[HSEsol] S2I (C2/m): computed smallest direct gap = 1.457 eV
[HSE12] In5PAs4 (I-4), pressure: 3 GPa: computed smallest direct gap = 1.092 eV
[DFT-HSE06] Ga5N3O3 (Pmm2), using the Al5N3O3 cell parameters: computed smallest direct gap = 3.544 eV
[HSEsol] ZrO2 (P3_121), using the TiO2 cell parameters: computed smallest direct gap = 6.435 eV [experimental value: unstrained ZrO2 (monoclinic, P21/c): smallest direct gap = 5.3 eV (electron energy loss spectroscopy)]
[DFT-HSE06] SrPbMgH6 (P3m1), +2.4% shear strain between [0001] and [1-100]: computed smallest direct gap = 2.982 eV, median energy of the optical transitions = 5.385 eV, energy relative to the unstrained cell = 0.506 meV/atom, shear stress = 0.545 GPa
[HSE06+D3] C12H4F4Cl2Se2 (P-1), uniaxial [010] strain of -1.5%, laterally clamped: computed smallest direct gap = 2.644 eV, energy relative to the unstrained cell = 1.039 meV/atom, uniaxial stress, positive in tension = -1.186 GPa
[HSE06+D3(BJ)] C5H4N2O3S2 (P-1), -2.4% (001) biaxial strain: computed smallest direct gap = 3.218 eV
[PBE0-1/3] YLa7O12 (Pm), pressure: 6 GPa: computed smallest direct gap = 5.447 eV, median energy of the optical transitions = 11.63 eV
[DFT-HSE06] ZnCa2NSb (P2_1/m), +1% (100) biaxial strain: computed smallest direct gap = 1.495 eV, energy relative to the unstrained cell = 1.692 meV/atom, mean in-plane stress, positive in tension = 1.030 GPa
[evGW0@PBEsol] WMoAs2Br2 (P3m1), -1% biaxial strain in the (0001) plane: computed smallest direct gap = 1.324 eV
[r2SCAN0] Ge6SnTe8 (R-3), applied [11-20]–[0001] shear of +1.5%: computed smallest direct gap = 1.151 eV
[evGW0@r2SCAN] Ga3Al2As5 (Imm2) (remark: doubtful: differences from other cells or methods may come from unequal k-meshes, smearings or other settings): computed smallest direct gap = 1.921 eV [experimental value: Al0.40Ga0.60As (alloy, F-43m): band gap = 1.92 eV (film, 296 K, band-edge photoluminescence peak energy, composition by AES)]